{"formula": "In₃PAsSb", "sg": "P3m1", "xc": "PBEsol", "remark": "doubtful", "c44 [GPa]": 21.75, "Voigt-Reuss-Hill Poisson ratio ν_VRH": 0.319, "H_V (empirical estimate) [GPa]": 3.275, "polycrystalline longitudinal sound velocity [km s⁻¹]": 3.884, "transverse wave speed c_T in a polycrystalline solid [km s⁻¹]": 2.004, "elastic Debye temperature θ_D [K]": 216.6}
{"formula": "ZrHfSi₂O₈", "sg": "I4̄m2", "case": "neutral antisite Hf on the Si sublattice (HfSi) (site 1 of 2), 36 atoms per supercell", "xc": "PBEsol", "average nearest-neighbor outward relaxation at the defect site [Å]": 0.226, "largest displacement of a host atom [Å]": 0.248}
{"formula": "wurtzite ZnSe(101̄0) surface", "sg": "P6₃mc", "case": "3.4 Å thick", "expt.": "ZnSe (F-43m): surface energy = 0.6 J/m² ((110) face, fracture energy, fracture experiments)", "xc": "LDA", "remark": "doubtful: it includes the strain energy of another functional's geometry", "γ_surf [J/m²]": 0.41}
{"formula": "LuLaO₃(010) surface", "sg": "P2₁/m", "case": "5.6 Å thick", "xc": "r²SCAN", "mean nearest-neighbour distance [Å]": 2.185, "film thickness (nucleus to nucleus) [Å]": 4.160, "shortest interatomic distance [Å]": 2.106}
{"formula": "PdIrTi₂Si₄", "sg": "Pm", "case": "neutral antisite Ti on the Ir sublattice (TiIr), relative to the pure elements, supercell of 32 atoms", "xc": "PBEsol", "ΔE_f [eV]": -0.16}
{"formula": "chalcopyrite CuBS₂", "expt.": "band gap = 3.61 eV (powder, UV-Vis diffuse reflectance)", "xc": "PBE", "theoretical widest DOS gap near the Fermi level E_F [eV]": 1.741, "theoretical HOMO-LUMO energy gap ΔE_HL [eV]": 1.741}
{"formula": "Co₂GeSi", "sg": "P2₁", "xc": "SevenNet-l3i5 (machine-learned potential)", "volume per atom [Å³ per atom]": 11.7}
{"formula": "Al₃PtNiRu", "sg": "C2/m", "xc": "r²SCAN", "N(E) within ~0.4 eV of E_F [states/eV per atom]": 0.355, "mixing energy relative to RuNi₂Al₃ and RuPt₂Al₃ in the Cmmm structure [meV per atom]": 7.280}